| compound | symmetry | functional | remark | result | measured |
|---|---|---|---|---|---|
| MgBi2 | P4/nmm | r2SCAN+rVV10 | - | electrons per atom (filled shells, Bi 6s) 1.9; band centre from the Fermi level (filled shells, Bi 6s) -10.90 eV; electrons per atom (filled shells, Bi 6p) 3.6; band centre from the Fermi level (filled shells, Bi 6p) -2.59 eV | - |
| HfZrSn4 | Amm2 | r²SCAN | - | volume 23 Å³ per atom | - |
| Co3IrPt4 | Pmma | r²SCAN | - | magnetisation 0.85 T; spin polarisation at Fermi level -37 % | - |
| rhombohedral CaAg9Sn2 | R-3m, rhombohedral | r²SCAN | - | volume 20 Å³ per atom | - |
| kieserite-type NiSeO4·H2O | - | r2SCAN+U | - | electron mass (at 13° from the normal to the bc plane) 0.50 m_e; electron mass (along b) 0.55 m_e; electron mass (at 13° from c) 0.65 m_e | - |
| monoclinic HfV2O6 | C2/m, monoclinic | r2SCAN+U | - | quadrupole coupling size (V) 10.7 MHz; highest NQR line (V) 2.29 MHz | - |
| Cd2P3I | C2/c | r²SCAN | - | volume 24 Å³ per atom | Cd2P3I (Cc): volume = 23.74 Å³/atom (diffraction) |
| Sc5TiRh6 | Cmmm | r²SCAN | - | mean Bader basin volume (Sc) 10.0 Å³; mean Bader basin volume (Ti) 10.0 Å³; mean Bader basin volume (Rh) 22.5 Å³ | - |
| orthorhombic Y3Pt5 | Cmcm, orthorhombic | r²SCAN | - | permittivity at 633 nm (ε1) -0.82; permittivity at 633 nm (ε2) 25 | - |
| monoclinic Rb3PrBi2Se6 | C2/m, monoclinic | r2SCAN+rVV10 shifted to the HSE06 gap | 4f levels left out | calculated onset above band gap 0.36 eV; onset of direct absorption at 10 per μm 3.01 eV; direct absorption at 589 nm 0.00 per μm; efficiency of an ideal solar cell 0.5 μm thick by direct absorption 5.1 % | - |
| orthorhombic NdPtAl | Pnma, orthorhombic | r²SCAN | - | nearest neighbours (Pt–Al) 2.60 Å; nearest neighbours (Nd–Pt) 2.92 Å | - |
| rhombohedral Mg3Rh4Si | R-3m, rhombohedral | r²SCAN | - | interband ε2 (3 eV) 10; interband ε2 (5 eV) 6.7 | - |
| K2Pb2O3 | I213 | r2SCAN shifted to the HSE06 gap with spin–orbit coupling | - | direct absorption at 589 nm 1.8 per μm; efficiency of an ideal solar cell 0.5 μm thick by direct absorption 22.8 % | - |
| Pd3PtB | Immm | r²SCAN | - | interband ε2 (3 eV) 9.4; interband ε2 (5 eV) 6.4 | - |
| hexagonal TmFe6Sn6 | P6/mmm, hexagonal | r²SCAN | - | interband ε2 (0.5 eV) 42; interband ε2 (0.75 eV) 46; interband ε2 (1 eV) 34; interband ε2 (1.25 eV) 30; interband ε2 (1.5 eV) 26; interband ε2 (2 eV) 23 | - |
| hexagonal YNiSb | P63mc, hexagonal | r²SCAN | - | colour CIELAB (L*) 77; colour CIELAB (a*) 1; colour CIELAB (b*) 8; colour CIELAB (C*) 8 | - |
| hexagonal Th2ZrB6C3 | P6/mmm, hexagonal | r²SCAN | - | field gradient Vzz (Th) -11.3 ×10²¹ V/m²; field gradient's asymmetry (Th) 0.00; quadrupole coupling size (Th) 852 MHz; highest NQR line (Th) 255 MHz; field gradient Vzz (Zr) 0.65 ×10²¹ V/m²; field gradient's asymmetry (Zr) 0.00 | - |
| orthorhombic Ba4MgAg3 | Pmm2, orthorhombic | r²SCAN | - | permittivity at 633 nm (ε1) -6.4; permittivity at 633 nm (ε2) 7.5 | - |
| tetragonal Sc2CrRh5B2 | P4/mbm, tetragonal | r²SCAN | - | absorption of a small sphere in water (400 to 700 nm) 14 μm²/μm³; absorption of a small sphere in water (700 to 1350 nm) 4.5 μm²/μm³ | - |
| tetragonal TbScGe | I4/mmm, tetragonal | r²SCAN | - | electrons per atom (filled shells, Tb 5d) 2.1; band centre from the Fermi level (filled shells, Tb 5d) -1.77 eV; electrons per atom (filled shells, Sc 3d) 1.8; band centre from the Fermi level (filled shells, Sc 3d) -1.53 eV; electrons per atom (filled shells, Ge 4s) 1.4; band centre from the Fermi level (filled shells, Ge 4s) -8.47 eV | - |
| trigonal Lu3As2Se | P-3m1, trigonal | r²SCAN | - | field gradient Vzz (As) 1.15 ×10²¹ V/m²; field gradient's asymmetry (As) 0.00; quadrupole coupling size (As) 8.63 MHz; highest NQR line (As) 4.31 MHz; field gradient Vzz (Se) -1.28 ×10²¹ V/m²; field gradient's asymmetry (Se) 0.00 | - |
| trigonal CaCrNpO6 | P-31c, trigonal | r2SCAN+U | - | other spins edge below the valence band top 1.16 eV; other spins edge above the conduction band bottom 0.09 eV | - |
| monoclinic Ag2SnSb | C2/m, monoclinic | r²SCAN | - | interband ε2 (3 eV) 14; interband ε2 (5 eV) 4.3 | - |
| orthorhombic ScNbSb | Pnma, orthorhombic | r²SCAN | - | nearest neighbours (Nb–Nb) 2.80 Å; nearest neighbours (Nb–Sb) 2.80 Å; nearest neighbours (Sc–Sb) 2.94 Å | - |
| orthorhombic Ba2MgIr4Si4 | Cmcm, orthorhombic | r²SCAN | - | mean Bader basin volume (Ba) 24.7 Å³; mean Bader basin volume (Mg) 7.3 Å³; mean Bader basin volume (Ir) 26.6 Å³; mean Bader basin volume (Si) 13.7 Å³ | - |
| rhombohedral EuSn3I8 | R-3m, rhombohedral | HSE | - | calculated band gap 2.1 eV | - |
| tetragonal C8H8Br2CoN4 | I4122, tetragonal | r2SCAN+rVV10 | - | bulk modulus 22 GPa | - |
| NaTl2AgI4 | P2/m | r2SCAN with spin–orbit coupling | - | valence spin splitting 0.00 meV; valence spin splitting coefficient α 0.00 eV Å; conduction spin splitting 0.00 meV; conduction spin splitting coefficient α 0.00 eV Å | - |
| tetragonal Co2ZnGa | P4/mmm, tetragonal | r²SCAN | - | permittivity at 633 nm (ε1) 0.63; permittivity at 633 nm (ε2) 21 | - |
| orthorhombic Y3Ga5Al6 | Pmmn, orthorhombic | r²SCAN | - | energy of formation -0.5 eV per atom | - |
| tetragonal SrRu4P3 | P4/mmm, tetragonal | r²SCAN | - | mean Bader charge (Sr) 1.42 e; mean Bader charge (Ru) -0.05 e; mean Bader charge (P) -0.41 e | - |
| CsFeAlF6 | Pnma | r2SCAN+U | - | field gradient Vzz (Al) 1.52 ×10²¹ V/m²; field gradient's asymmetry (Al) 0.12; quadrupole coupling size (Al) 5.39 MHz; highest NQR line (Al) 1.61 MHz | - |